DFT results

cubic Ga12Y (space group Fm-3m, #225) by PET-MAD-S 1.6 (machine-learned potential) → formation enthalpy 0.00 eV/atom
monoclinic AgC5N6H3 (space group P21/c, #14), ε = +2.4% along [001], all other strain components zero by r2SCAN → computed bandgap 1.72 eV
Cs2PtTeO6 (space group P-3m1) by LDA → formation enthalpy -1.49 eV/atom
Pb4O2TeSe (space group Amm2) by r2SCAN (remark: doubtful) → hole effective mass mh* harmonically averaged over directions 0.474 m0
monoclinic gallium orthovanadate (space group P2/c, #13) by SCAN+rVV10 → median optical excitation energy 4.738 eV
rhombohedral As3In7NSb3 (space group R3m, #160) by MACE-MPA-0 (machine-learned potential) → GH 12.79 GPa, VRH Young's modulus 35.19 GPa, elastic constant C11 64.08 GPa, elastic constant C12 44.63 GPa, elastic constant C13 30.40 GPa, elastic constant C33 83.91 GPa
monoclinic Cl5HSi2 (space group P21/c, #14), under 1 GPa pressure by vdW-DF2 → effective mass of electrons 2.35 m0
Ag5Cu2Au (space group P1) by MACE-MPA-0 (machine-learned potential) → GH 26.69 GPa, VRH Young's modulus 73.15 GPa, maximum zone-centre phonon frequency ω_max of the modelled cell 174.9 cm^-1, configurational energy (Pmm2 ordering taken as zero) 10.46 meV atom⁻¹, Hill-averaged Poisson ratio 0.370, polycrystalline longitudinal sound velocity 3.464 km s⁻¹
rhombohedral C2Cr3HfN2 (space group R-3m, #166) by PBEsol (remark: not the ground state; without LO-TO splitting) → highest optical phonon frequency at Γ 666 cm^-1
tetragonal Ba2CdGa7 (space group P-4m2, #115) by PET-OMat-S (machine-learned potential) → elastic constant C44 29.94 GPa, Hill-averaged Poisson ratio 0.248, polycrystalline longitudinal sound velocity 3.583 km s⁻¹, transverse wave speed cT in a polycrystalline solid 2.074 km s⁻¹, Debye temperature derived from elastic moduli 237.5 K
orthorhombic Ga2MoTi3 (space group Cmmm, #65) by r2SCAN → formation enthalpy -0.50 eV/atom
Sc2W2BC2 (space group P1), +0.8% biaxial strain in the (001) plane by HSE03 → computed bandgap 0.00 eV
tetragonal Al5Cu2Ni2Rh (space group P4mm, #99), (001)-plane biaxial strain: -0.5% by HSE06 → density of states N(E) averaged over approximately EF ± 0.2 eV 0.221 states/eV per atom
monoclinic C4Si4SnV (space group Cm, #8) by r2SCAN → density of states N(E) averaged over approximately EF ± 0.2 eV 0.140 states/eV per atom, near-EF spin polarization -99.87 %, highest spin moment of any atom 0.873 μB
tetragonal BrCl5Cs2Sn (space group I4mm, #107) by r2SCAN → mean atomic volume 32.8 Å^3/atom
cubic tetramanganese nitride (space group Pm-3m, #221) by r2SCAN (remark: doubtful) → mean atomic volume 12.6 Å^3/atom [lab value: volume = 11.57 Å³/atom (diffraction)]
MnPt14Sn (space group P4/mmm) by PBEsol (remark: without LO-TO splitting) → highest optical phonon frequency at Γ 203 cm^-1
GaSb (space group Pa-3), +1.6% biaxial strain in the (111) plane, other dimensions held by r2SCAN → density of states N(E) averaged over approximately EF ± 0.4 eV 0.138 states/eV per atom, ΔE vs. the undeformed cell 4.879 meV atom⁻¹, mean in-plane stress σ∥ (positive = tensile) 1.849 GPa
cubic cobaltous chloride (space group Fm-3m, #225) by RPA@r²SCAN (remark: not the ground state) → relative energy E_rel (reference: R-3m structure) 368.5 meV atom⁻¹
rhombohedral AlGaN7Sc5 (space group R3m, #160) by r2SCAN → effective mass of electrons 0.34 m0
tetragonal NiRu2Sn (space group P4/mmm, #123) by r2SCAN → elastic constant C13 190.2 GPa, elastic constant C33 312.8 GPa, elastic constant C44 167.8 GPa, Hill-averaged Poisson ratio 0.290, polycrystalline longitudinal sound velocity 5.852 km s⁻¹, transverse wave speed cT in a polycrystalline solid 3.181 km s⁻¹
triclinic C20H10N4O2 (space group P-1, #2), under 3 GPa pressure by SG4 → effective mass of electrons 1.42 m0
trigonal CdPbS2 (space group P3m1, #156), under 0.5 GPa pressure by r2SCAN → relative volume change -1.162 %
orthorhombic CaGaLaPb (space group Amm2, #38) by r2SCAN → density of states N(E) averaged over approximately EF ± 0.2 eV 0.493 states/eV per atom, mean magnitude of the group velocity on the Fermi surface 3.376 10⁵ m/s, GH 28.99 GPa, VRH Young's modulus 72.49 GPa, Hill-averaged Poisson ratio 0.250, polycrystalline longitudinal sound velocity 3.724 km s⁻¹
monoclinic Al2As2GaInSb2 (space group Cm, #8) by HSE06 → computed bandgap 1.04 eV
orthorhombic Mg4S7Sn3 (space group Imm2, #44), under 1.5 GPa pressure by HSE06 → mean atomic volume 20.4 Å^3/atom
triclinic C9H9ClN2O2 (space group P-1, #2), (001)-plane biaxial strain: +2.4% by r²SCAN+D3(BJ) → effective mass of electrons 2.64 m0
Sc4Ag2TlAl (space group R-3m) by HSE12s → density of states N(E) averaged over approximately EF ± 0.2 eV 0.450 states/eV per atom
rhombohedral Cu3S3TaTe (space group R3m, #160) by HSE06 → computed bandgap 2.52 eV
TiMoIrSi3 (space group Amm2) by OFR2 → density of states N(E) averaged over approximately EF ± 0.2 eV 0.569 states/eV per atom
trigonal BaK2MnO8V2 (space group P-3m1, #164), (11-20)-plane biaxial strain: +1% by HSE06 → highest spin moment of any atom 4.551 μB
Ir3GaB (space group R-3m) by r2SCAN → mean atomic volume 13.7 Å^3/atom